Calculated properties

Calculations on B2 HfRu with revPBE yield a lattice parameter along the a axis of 3.263 Å. In the lab, HfRu (Pm-3m) shows a = 3.225 Å (diffraction).
Calculations on TbInO3 (space group P63cm) with vdW-DF3-opt2 yield a lattice parameter along the a axis of 6.321 Å and a unit-cell parameter c of 12.307 Å. Experimentally, TbInO3 (P63cm) has a = 6.319, c = 12.295 Å (hexagonal YMnO3 type).
With RPBE, we obtain for L12 PtCu3 an atomic volume of 13.3 Å³/atom.
With r2SCAN+D4, we obtain for UAs2 (space group P4/nmm) an atomic volume of 21.6 Å³/atom. In the lab, UAs2 (P4/nmm) shows a volume of 21.15 Å³/atom (diffraction).
Calculations on Ag5IO6 (space group R-3c) with DFT (PBEsol) yield an atomic volume of 13.3 Å³/atom. As measured, it has a volume of 13.63 Å³/atom (diffraction).
With HSEsol, we obtain for haydeeite (Cu3Mg(OH)6Cl2) a calculated band-gap energy of 3.65 eV.
With r2SCAN+rVV10, corrected for spin-orbit coupling, we obtain for Tl2Hg3Te4 (space group C2/c) a calculated band-gap energy of 0.82 eV. Experimentally, it has an optical gap of 0.9 eV (at an unstated temperature).
Calculations on Na2IrO3 (space group C2/m) with vdW-DF3-opt2 (remark: the same as without the splitting, since it is a metal in vdW-DF3-opt2) yield a top Γ-point phonon frequency ν_max with the long-range dipole-dipole (LO-TO) correction of 530 cm^-1.
With r2SCAN+rVV10 with independent particles and G0W0's gap, where absorption reaches 1 per μm, we obtain for AgGaTe2 (space group I-42d) (on the r2SCAN+rVV10 structure) a calculated optical gap E_opt of 1.55 eV. Experimentally, it has a band gap of 1.31 eV (chalcopyrite, 300 K, direct).
Calculations on Ba2B6O9(OH)4 (space group P21) with PBE+D3 yield a lattice parameter along the a axis of 6.845 Å, a b-axis lattice constant of 8.738 Å, a unit-cell parameter c of 8.482 Å and a unit-cell angle β of 100.80 °.
With PET-OMat, Reuss's bound at 300 K, on a structure that the potential relaxed and DFT didn't, we obtain for Ta4AlC3 (space group P63/mmc) a bulk elastic modulus of 224 GPa. When it is measured, the bulk modulus is 260 GPa.
With r2SCAN, harmonic, we obtain for K2NiF4-type Sr2TiO4 (remark: without LO-TO splitting) a highest phonon wavenumber at q = 0 (without LO–TO splitting) of 564 cm^-1. Experimentally, it has a highest zone-centre phonon of 578 cm⁻¹ (powder, Raman).
Calculations on HgF (space group I4/mmm) with B3LYP yield a lattice parameter along the a axis of 3.925 Å and a unit-cell parameter c of 10.912 Å. Measurements on it find a = 3.66, c = 10.9 Å (calomel type (D3_1)).
Calculations on portlandite Ca(OH)2 with revPBE+D3 (remark: the highest of several in any direction) yield a νLO(Γ) of 3731 cm^-1.
With OFR2, we obtain for hcp Ho (space group P63/mmc) an aggregate shear modulus of 30.2 GPa, an isotropic Young's modulus of 74.0 GPa, an isotropic Poisson's ratio of 0.226, a c11 of 85.8 GPa, a c12 of 25.9 GPa and a c13 of 22.9 GPa. In the lab, Ho (P63/mmc) shows a shear modulus of 26 GPa (polycrystal, 298 K), a Young's modulus of 67.08 GPa (A3 (hexagonal)), a Poisson's ratio of 0.231 (hcp), a C11 of 76.2 GPa (hcp, single crystal, 300 K), a C12 of 24.8 GPa (hcp, single crystal, 300 K) and a C13 of 21 GPa (295 K, measured values compiled by Hearmon).
With HSE06+D3, we obtain for ferroelectric Sn2P2S6 a lattice parameter along the a axis of 6.434 Å, a b-axis lattice constant of 7.384 Å, a unit-cell parameter c of 11.110 Å and a unit-cell angle β of 124.17 °. In the lab, it shows a = 6.529, b = 7.485, c = 11.317 Å (on the paper's own axes).